When tetragonal AlFeLa$_{2}$O$_{6}$ (P4/mmm) is calculated with DFT-PBEsol, the lattice parameter a is 3.778 Å, the c-axis lattice parameter is 7.619 Å, the ρ is 6.973 g/cm3 and the mean nearest-neighbour distance is 2.043 Å.

We ran DFT-PBEsol on wurtzite AlN (P63mc) (at 10 GPa) and found that its lattice parameter a is 3.078 Å, its c-axis lattice parameter is 4.909 Å, its ρ is 3.380 g/cm3, its mean nearest-neighbour distance is 1.868 Å and its minimum distance from Al to any other atom is 1.868 Å. As measured, AlN (P63mc) at ambient pressure has a = 3.11, c = 4.982 Å (fully relaxed). As measured, AlN (hexagonal, P63mc) at ambient pressure has a density of 3.26 g/cm³ (theoretical).

We ran PBE+D3(BJ) on ZrPtSe4 (P2/m) and found that its lattice parameter a is 5.892 Å, its b lattice parameter is 3.753 Å, its c-axis lattice parameter is 6.039 Å, its ρ is 7.499 g/cm3, its mean nearest-neighbour distance is 2.583 Å and its lattice angle β of the conventional cell is 92.97 deg.

We ran DFT-PBEsol on orthorhombic O$_{8}$Ta$_{3}$W (Immm) (at 20 GPa) and found that its lattice parameter a is 5.499 Å, its b lattice parameter is 6.866 Å, its c-axis lattice parameter is 6.885 Å, its ρ is 10.92 g/cm3, its mean nearest-neighbour distance is 1.954 Å and its mean distance between the tantalum site and the 6 closest atoms is 2.005 Å.

We ran DFT-PBE on tetragonal potassium ozonide (I4/mcm) and found that its lattice parameter a is 8.836 Å, its c-axis lattice parameter is 7.161 Å, its ρ is 2.070 g/cm3 and its mean nearest-neighbour distance is 1.755 Å. Experimentally, it has a = 8.648 Å (single crystal, 248 K, single-crystal X-ray diffraction).

We ran DFT-PBEsol on AuSn2Sb2 (C2/c) and found that its lattice parameter a is 12.00 Å, its b lattice parameter is 6.420 Å, its c-axis lattice parameter is 6.624 Å, its ρ is 8.969 g/cm3, its mean nearest-neighbour distance is 2.844 Å and its lattice angle β of the conventional cell is 100.4 deg.

We ran r²SCAN+D3(BJ) on rhombohedral GaInSSe (R3m) and found that its lattice parameter a is 3.797 Å, its c-axis lattice parameter is 48.57 Å, its ρ is 4.856 g/cm3 and its mean nearest-neighbour distance is 2.492 Å.

When orthorhombic HfO$_{8}$Zr$_{3}$ (Cmmm) is calculated with DFT-PBEsol, the lattice parameter a is 7.149 Å, the b lattice parameter is 10.11 Å, the c-axis lattice parameter is 3.575 Å, the ρ is 7.457 g/cm3, the mean nearest-neighbour distance is 2.182 Å and the shortest Zr nearest-neighbour distance is 2.187 Å.

When GaAl4Sb5 (Imm2) (-2.25% biaxial strain in the (010) plane) is calculated with DFT-PBEsol, the lattice parameter a is 4.262 Å, the b lattice parameter is 22.12 Å, the c-axis lattice parameter is 6.012 Å, the ρ is 4.608 g/cm3, the mean nearest-neighbour distance is 2.630 Å and the shortest Al nearest-neighbour distance is 2.632 Å.

When GeSi6C6Sn (R3m) (-2% uniaxial strain along [11-20]) is calculated with DFT-PBE, the lattice parameter a is 3.220 Å, the c-axis lattice parameter is 58.24 Å, the ρ is 4.167 g/cm3, the mean nearest-neighbour distance is 1.941 Å, the shortest Si nearest-neighbour distance is 1.843 Å and the maximum distance from Si to its first-shell neighbors is 1.960 Å.

We ran DFT-PBEsol on tetragonal Ge$_{2}$MoSi$_{2}$W (P4/mmm) and found that its lattice parameter a is 3.249 Å, its c-axis lattice parameter is 8.012 Å, its ρ is 9.448 g/cm3 and its mean nearest-neighbour distance is 2.625 Å.

We ran DFT-PBEsol on In (Pm-3m) and found that its lattice parameter a is 3.012 Å, its ρ is 6.977 g/cm3 and its mean nearest-neighbour distance is 3.012 Å. In the lab, In (A6, tetragonal, I4/mmm) shows a density of 7.28 g/cm³ (x-ray).